tetragonal Zn3TaTi2 (space group P4/mmm, tetragonal) by r²SCAN => highest spin moment in any atom-centred sphere 0.74 μ_B
ZrCo (space group Pnma) by r²SCAN => highest spin moment in any atom-centred sphere 0.89 μ_B, energy of the lowest competing magnetic order relative to the lowest altermagnetic order -31 meV per magnetic atom
tetragonal VNbGaO6 (space group P42nm, tetragonal) by r2SCAN+U => highest spin moment in any atom-centred sphere 0.81 μ_B, energy of the lowest competing magnetic order relative to the lowest altermagnetic order -0.2 meV per magnetic atom
monoclinic PdHgF4 (space group P21/c, monoclinic) by r²SCAN => highest spin moment in any atom-centred sphere 1.37 μ_B, mean spin-splitting energy over the uppermost 1 eV of the occupied bands 0.027 eV, average spin splitting within 1 eV above the conduction band minimum 0.089 eV
BiNiUO6 (space group P-3) by r2SCAN+U => highest spin moment in any atom-centred sphere 1.66 μ_B
Fr2KPdF6 (space group I4/mmm) by r²SCAN => highest spin moment in any atom-centred sphere 0.61 μ_B
orthorhombic Cr4Sc2Si5 (space group Ibam, orthorhombic) by r²SCAN => highest spin moment in any atom-centred sphere 1.81 μ_B, mean spin-splitting energy over the uppermost 1 eV of the occupied bands 0.034 eV, average spin splitting within 1 eV above the conduction band minimum 0.044 eV, maximum current spin polarization 8 %, energy of the lowest competing magnetic order relative to the lowest altermagnetic order 3.0 meV per magnetic atom
NiVO4 (space group Imma) by r2SCAN+U => highest spin moment in any atom-centred sphere 0.99 μ_B, energy of the lowest competing magnetic order relative to the lowest altermagnetic order -2.5 meV per magnetic atom
monoclinic Al2Au6Mn (space group C2/m, monoclinic) by r²SCAN => highest spin moment in any atom-centred sphere 4.16 μ_B
monoclinic CoSn3P4O16 (space group Pm, monoclinic) by r2SCAN+U => highest spin moment in any atom-centred sphere 2.62 μ_B
KMnF3 (space group Imma) by r2SCAN+U => highest spin moment in any atom-centred sphere 4.24 μ_B, mean spin-splitting energy over the uppermost 1 eV of the occupied bands 0.001 eV, average spin splitting within 1 eV above the conduction band minimum 0.002 eV, energy of the lowest competing magnetic order relative to the lowest altermagnetic order 9.3 meV per magnetic atom; vs measured: KMnF3 (Pnma): ordered moment = 4.8 μB (for Mn, 10 K, neutron powder diffraction)
orthorhombic VRb2As2 (space group Ibam, orthorhombic) by r2SCAN+rVV10 => highest spin moment in any atom-centred sphere 1.34 μ_B
tetragonal InCo4Hf5 (space group P4/mmm, tetragonal) by r²SCAN => highest spin moment in any atom-centred sphere 1.48 μ_B
monoclinic MnTl2Na2O6 (space group C2/m, monoclinic) by r²SCAN => highest spin moment in any atom-centred sphere 2.56 μ_B
rhombohedral Ni7Mn2Y3 (space group R-3m, rhombohedral) by r²SCAN => highest spin moment in any atom-centred sphere 3.49 μ_B
tetragonal AgScY2 (space group P4mm, tetragonal) by r²SCAN => highest spin moment in any atom-centred sphere 0.21 μ_B
monoclinic NpLiCsBr5 (space group C2/c, monoclinic) by r2SCAN+U => highest spin moment in any atom-centred sphere 3.78 μ_B, mean spin-splitting energy over the uppermost 1 eV of the occupied bands 0.013 eV, average spin splitting within 1 eV above the conduction band minimum 0.009 eV, energy of the lowest competing magnetic order relative to the lowest altermagnetic order 0.0 meV per magnetic atom
orthorhombic SnV5 (space group Cmmm, orthorhombic) by r²SCAN => highest spin moment in any atom-centred sphere 1.00 μ_B
hexagonal Cu3Mn2Ge (space group P63/mmc, hexagonal) by r²SCAN => highest spin moment in any atom-centred sphere 4.10 μ_B, energy of the lowest competing magnetic order relative to the lowest altermagnetic order -70 meV per magnetic atom
trigonal Pu2CdBa3O9 (space group P321, trigonal) by r2SCAN+U => highest spin moment in any atom-centred sphere 2.74 μ_B, mean spin-splitting energy over the uppermost 1 eV of the occupied bands 0.012 eV, average spin splitting within 1 eV above the conduction band minimum 0.002 eV, energy of the lowest competing magnetic order relative to the lowest altermagnetic order 0.1 meV per magnetic atom
LaCeGeCl2 (space group P3m1) by r2SCAN+rVV10 => highest spin moment in any atom-centred sphere 1.03 μ_B
tetragonal Cu3MoZr4 (space group P4/mmm, tetragonal) by r²SCAN => highest spin moment in any atom-centred sphere 0.43 μ_B
Ag2ZrF8 (space group P-3m1) by r²SCAN => highest spin moment in any atom-centred sphere 0.40 μ_B
tetragonal Zn4Gd8Ba5O21 (space group I4/m, tetragonal) by r²SCAN => highest spin moment in any atom-centred sphere 6.86 μ_B, energy of the lowest competing magnetic order relative to the lowest altermagnetic order -0.1 meV per magnetic atom
BaCu4F12 (space group Im-3m) by r²SCAN => highest spin moment in any atom-centred sphere 0.93 μ_B, mean spin-splitting energy over the uppermost 1 eV of the occupied bands 0.009 eV, average spin splitting within 1 eV above the conduction band minimum 0.015 eV, maximum current spin polarization 7 %, energy of the lowest competing magnetic order relative to the lowest altermagnetic order 21 meV per magnetic atom
tetragonal RhCo2Ta2 (space group P4/mbm, tetragonal) by r²SCAN => highest spin moment in any atom-centred sphere 0.56 μ_B, mean spin-splitting energy over the uppermost 1 eV of the occupied bands 0.047 eV, average spin splitting within 1 eV above the conduction band minimum 0.068 eV, maximum current spin polarization 26 %
monoclinic VCdTlBr6 (space group C2, monoclinic) by r2SCAN+U+rVV10 => highest spin moment in any atom-centred sphere 1.86 μ_B
PdPtSbO6 (space group C2/c) by r²SCAN => highest spin moment in any atom-centred sphere 0.59 μ_B, energy of the lowest competing magnetic order relative to the lowest altermagnetic order -12 meV per magnetic atom
monoclinic RuNiS4 (space group P21/c, monoclinic) by r²SCAN => highest spin moment in any atom-centred sphere 1.24 μ_B, energy of the lowest competing magnetic order relative to the lowest altermagnetic order -3.3 meV per magnetic atom
monoclinic Zn2CoTi (space group P21/m, monoclinic) by r²SCAN => highest spin moment in any atom-centred sphere 1.46 μ_B
orthorhombic V2CaO5 (space group Cmcm, orthorhombic) by r2SCAN+U => highest spin moment in any atom-centred sphere 0.71 μ_B, mean spin-splitting energy over the uppermost 1 eV of the occupied bands 0.003 eV, average spin splitting within 1 eV above the conduction band minimum 0.004 eV, energy of the lowest competing magnetic order relative to the lowest altermagnetic order 0.0 meV per magnetic atom
monoclinic CoNbHfSi2 (space group C2/m, monoclinic) by r²SCAN => highest spin moment in any atom-centred sphere 0.79 μ_B